DFT results

| crystal | symmetry | system | method | remark | result | measured |
|---|---|---|---|---|---|---|
| ZrTiSnS6 (zirconium titanium tin sulfide) | P3m1, #156 | neutral native Sn interstitial (Sn(i)), 36-atom supercell, referenced to the pure elements | rVV10 | doubtful | formation energy E_f 0.78 eV | - |
| Cd2HgZn2Se5 (cadmium mercury zinc selenide) | R3m, #160 | P substituting for Se (P(Se)) (next to 3 Cd and 1 Zn), 1 out of 20 | PBEsol | doubtful: the moment doesn't fit the electron count, so bands are partly filled on this k-mesh | total spin magnetic moment of the cell 0.521 μ_B; maximum spin magnetic moment on a single atom 0.096 μ_B | - |
| RhPdO2 | R-3m | (10-10) surface, 4.4 Å film | PET-OMat-S (machine-learned potential) | - | surface energy σ 1.07 J/m² | - |
| HfPdSi | P-62m | (10-10) surface, 18.9 Å film | r2SCAN | - | N(E) within ~0.2 eV of E_F 0.316 states/eV per atom | - |
| ordered Sn0.2Ge0.8 | I41/a, #88 | - | PBEsol | - | K_0 60 GPa | - |
| FrLuS2 (francium lutetium sulfide) | - | (11-20) film, about 8 Å thick, orientation given in the ordered crystal's axes, with potassium in place of the outermost francium | PBEsol | - | VBM depth below vacuum 4.54 eV | - |
| TiTaW2 | F-43m | (110) surface, 9.0 Å film | AM05 | - | N(E) within ~0.2 eV of E_F 1.195 states/eV per atom | - |
| RhGaSe3 (rhodium gallium selenide) | P21/m, #11 | sheet, 1L nanosheet | sX-LDA | - | calculated band gap 1.43 eV | - |
| AlAsIn5P3Sb2 | Pm, #6 | - | r2SCAN | - | density 4.961 g/cm^3; mean distance to the closest neighbouring atom 2.554 Å; lattice constant a 7.463 Å; b lattice parameter 4.310 Å; unit cell dimension c 10.54 Å; β (conventional cell) 90.00 ° | - |
| BaCoNiP2 (barium cobalt nickel phosphide) | I-4m2, #119 | - | MACE-MPA-0 (machine-learned potential) | - | volume per atom 18.4 Å³ per atom | - |
| Bi2Sb2Sc2Te9 | Cm, #8 | sheet, 1L nanosheet | HSE03 | - | VBM depth below vacuum 5.36 eV | - |
| hR24-WB3 | R-3m | Al substituting for B, 1 in 24 | PBEsol | - | energy of substitution 3.82 eV | - |
| Ti2ZnAl3 | Cmmm | (100) surface, 7.7 Å film | PBEsol | - | N(E) within ~0.2 eV of E_F 0.643 states/eV per atom | - |
| B3Cd5ClO9 | Cm, #8 | - | PBEsol | - | lattice constant a 8.176 Å; b lattice parameter 15.99 Å; unit cell dimension c 3.481 Å | - |
| As4BeCdGe2 | I-4, #82 | In substituting for Cd (In(Cd)), 1 out of 5 | PBEsol | - | energy of substitution 0.22 eV | - |
| HfZrTiTe4Se2 | Cm | - | SevenNet-0 (machine-learned potential) | doubtful: it includes the strain energy of another functional's geometry | E_f -0.97 eV per atom | - |
| Zr-Ni-Pd-Al compound Zr3Ni2PdAl3 | P-62m, #189 | - | TM | - | N(E) within ~0.4 eV of E_F 0.554 states/eV per atom | - |
| La-Y-Al compound LaYAl2 | P4/mmm, #123 | (110) face, 15.5 Å thin film | r2SCAN | - | N(E) within ~0.2 eV of E_F 0.448 states/eV per atom | - |
| PtB (platinum boride) | Fmmm, #69 | - | r2SCAN | - | volume per atom 13.7 Å³ per atom | PtB (P63/mmc): volume 9.91 Å³/atom (diffraction) |
| CaMg3Cu3 | P63/m | (0001) surface, 6.3 Å film | HSE03 | doubtful: it includes the strain energy of another functional's geometry | surface energy σ 0.88 J/m² | - |
| ClO4Y3 | Cmcm, #63 | neutral vacancy on the O sublattice (V(O)) (site 1 of 3), 32-atom supercell, referenced to the pure elements | HSE06 | - | formation energy E_f 6.70 eV | - |
| ordered Sn0.4Ge0.6 | C2/m, #12 | Si substituting for Ge (Si(Ge)) (site 2 of 3), 1 out of 18 | PBEsol | - | energy of substitution 0.19 eV | - |
| Fr2RbGaF6 (francium rubidium gallium fluoride) | Fm-3m, #225 | Al substituting for Ga (Al(Ga)), 1 out of 4 | r2SCAN+D3(BJ)-ATM | - | energy of substitution -3.65 eV | - |
| Mg2CdHgSe4 (magnesium cadmium mercury selenide) | I-42m, #121 | Te substituting for Se (Te(Se)), 1 out of 16 | r2SCAN+D3(BJ)-ATM | doubtful: it includes the strain energy of another functional's geometry | energy of substitution 0.66 eV | - |
| Cu-In-Sn compound CuInSn | F-43m, #216 | Ga substituting for In (Ga(In)), 25% Ga-doped | optPBE-vdW | doubtful | N(E) within ~0.4 eV of E_F 0.354 states/eV per atom | - |
| HfS5SeSn2 | Cm, #8 | - | LDA | - | calculated band gap 0.59 eV | - |
| CdZn3Sn2O8 (cadmium zinc tin oxide) | R-3m, #166 | neutral Cd-on-Sn antisite (Cd(Sn)), cell size N_atoms = 28 | r2SCAN | - | average nearest-neighbor outward relaxation at the defect site 0.162 Å; maximum host-atom displacement 0.278 Å | - |
| Sc-Co-In-Ga compound Sc4Co6InGa | P-3m1, #164 | - | PBEsol | - | E_f -0.37 eV per atom | - |
| Sc5SiSe5 | C2/m | - | OFR2 | - | N(E) within ~0.4 eV of E_F 0.250 states/eV per atom | - |
| C2SiTa | P-4m2, #115 | Zr substituting for Ta (Zr(Ta)), 1 out of 8 | PBEsol | - | energy of substitution -0.44 eV | - |
| Ga2AlN3 (gallium aluminum nitride) | P3m1, #156 | C substituting for N (C(N)) (site 2 of 6), 16.7% C-doped | HLE17 | doubtful: the moment doesn't fit the electron count, so bands are partly filled on this k-mesh | total spin magnetic moment of the cell 0.804 μ_B; maximum spin magnetic moment on a single atom 0.455 μ_B | - |
| Cr-Pd compound Cr3Pd | Pm-3n, #223 | - | HSE06 | - | volume per atom 12.1 Å³ per atom | - |